Simulation summary

Task: estimate the PBE+SOC result for bcc molybdenum.
Answer: mean density of states in a window of roughly ±0.2 eV centred on E_F 0.632 states/eV per atom and average Fermi velocity 7.753 10⁵ m/s

Task: estimate the PBE+U result for MgVCrO₄ (C2/c).
Answer: net spin moment 0.00 Bohr magnetons per atom

Q: What does PET-OMat-S (machine-learned potential) give for Mn₂SnS₄ (Cmmm) (-2.4% biaxial strain in the (001) plane)?
A: The atomic volume is 19.4 Å3/atom.

Q: What does DFT-PBEsol give for ordered In₀.₅Ga₁.₅O₃ (Cm) (at 6 GPa)?
A: The longest In bond length in the first coordination shell is 2.358 Å and the ΔV/V is -9.427 %.

Q: What does DFT (LDA) give for V₂W₂Se₇Te (P3m1)?
A: The mean density of states in a window of roughly ±0.4 eV centred on E_F is 0.431 states/eV per atom.

Q: What does SevenNet-l3i5 (machine-learned potential) give for hexagonal-diamond germanium (+0.75% biaxial strain in the (0001) plane) (remark: without LO-TO splitting)?
A: The maximum zone-center phonon frequency (no LO-TO splitting) is 218 cm^-1.
In experiments on unstrained Ge (4-layer polytype, P63/mmc), the highest zone-centre phonon is 299 cm⁻¹ (powder, Raman).

Q: What does DFT-PBEsol give for HfSi₃C₄ (P4̄m2) (remark: doubtful)?
A: The m_h* (harmonic average over directions) is 0.728 m_e.

Task: estimate the DFT-PBEsol result for PtMg₂ (Fm3̄m).
Answer: elastic modulus C44 23.05 GPa